1T-NiTe2
functional: B3LYP
enthalpy of formation: -0.17 eV/atom
measured: formation enthalpy = -21 kcal/mol (298 K)

B2 TmAu
functional: r2SCAN+D4
enthalpy of formation: -0.96 eV/atom

Pd2In3 in P-3m1
functional: LDA
enthalpy of formation: -0.52 eV/atom
measured: formation enthalpy = -285 kJ/mol (300 K, high-temperature direct drop calorimetry)

vacancy-ordered double perovskite Cs2SnI6
functional: rVV10
enthalpy of formation: -0.93 eV/atom

alunite (KAl3(SO4)2(OH)6)
functional: rVV10
enthalpy of formation: -1.93 eV/atom
measured: formation enthalpy = -5169.7 kJ/mol (298.15 K)

zero-dimensional perovskite Cs4PbBr6 in R-3c
functional: vdW-DF2
enthalpy of formation: -1.71 eV/atom

Tl2Ba2CaCu2O8 in I4/mmm
functional: optB88-vdW
enthalpy of formation: -1.75 eV/atom

foordite (SnNb2O6)
functional: PBEsol
enthalpy of formation: -2.43 eV/atom

BaGa2Si2O8 in C2/c
functional: HSEsol
enthalpy of formation: -2.74 eV/atom

H3PO4 in P21/c
functional: vdW-DF3-opt2
enthalpy of formation: -1.58 eV/atom
measured: formation enthalpy = -306.2 kcal/mol (relative to white phosphorus)

Ni2TiSn in Fm-3m
functional: r2SCAN, corrected for spin-orbit coupling
enthalpy of formation: -0.43 eV/atom
measured: formation enthalpy = -187 kJ/mol (298 K, direct reaction calorimetry)

K2WO4 in C2/m
functional: PBEsol
enthalpy of formation: -2.22 eV/atom
measured: formation enthalpy = -1510.3 kJ/mol

BaPd(IO3)4 in P1
functional: vdW-DF2
enthalpy of formation: -0.81 eV/atom

rhombohedral BiFeO3
functional: r2SCAN0
enthalpy of formation: -1.61 eV/atom

B2 YAg
functional: PBE+D3
enthalpy of formation: -0.34 eV/atom
measured: formation enthalpy = -53.6 kJ/mol, or -0.278 eV/atom

gamma-Ge3N4
functional: LAK
enthalpy of formation: 0.02 eV/atom
measured: Ge3N4 (phase not stated): formation enthalpy = -61.9 kJ/mol (298 K)

ReCl3 in R-3m
functional: MS2
remark: it relaxed far from the starting structure
enthalpy of formation: -0.69 eV/atom
measured: formation enthalpy = -264 kJ/mol (298 K)

TaCl3 in C2/m
functional: LDA
enthalpy of formation: -1.44 eV/atom
measured: TaCl3 (phase not stated): formation enthalpy = -130.5 kcal/mol (298 K)

tetragonal CsPb2Br5 in I4/mcm
functional: r2SCANh
enthalpy of formation: -1.37 eV/atom

kagome Fe3Sn2 in R-3m
functional: RPBE
enthalpy of formation: 0.03 eV/atom

wurtz-kesterite Li2ZnSnSe4
functional: r2SCAN+rVV10
enthalpy of formation: -0.93 eV/atom

wolframite-type MnMoO4
functional: RPBE
enthalpy of formation: -1.73 eV/atom
measured: MnMoO4 (C2/m): formation enthalpy = -284.8 kcal/mol (298 K, solution calorimetry)

AlBr3 in P21/c
functional: optB86b-vdW
enthalpy of formation: -1.08 eV/atom
measured: formation enthalpy = -527.2 kJ/mol (monoclinic, 298 K)

stibnite (Sb2S3)
functional: PBE+D3
enthalpy of formation: -0.32 eV/atom
measured: formation enthalpy = -0.31 eV/atom (291 K)

Ca2InNbO6 in P21/c
functional: HSE06
enthalpy of formation: -2.70 eV/atom

Ba6SbB3S12 in P21/c
functional: vdW-DF3-opt2
enthalpy of formation: -1.52 eV/atom

CdI2-type MgI2
functional: BEEF-vdW
enthalpy of formation: -1.07 eV/atom
measured: formation enthalpy = -86 kcal/mol (298 K)

La3Ni in Pnma
functional: rev-vdW-DF2
enthalpy of formation: -0.20 eV/atom
measured: formation enthalpy = -0.135 eV/atom

galena (PbS) in Fm-3m
functional: r2SCAN, corrected for spin-orbit coupling
enthalpy of formation: -0.54 eV/atom
measured: formation enthalpy = -100 kJ/mol (298 K)

orthorhombic LiInS2
functional: rVV10
enthalpy of formation: -0.99 eV/atom

CuCd(SeO3)2 in P21/c
functional: r2SCAN+D3
enthalpy of formation: -0.97 eV/atom

CrB-type NbB in Cmcm
functional: vdW-DF3-opt2
enthalpy of formation: -0.81 eV/atom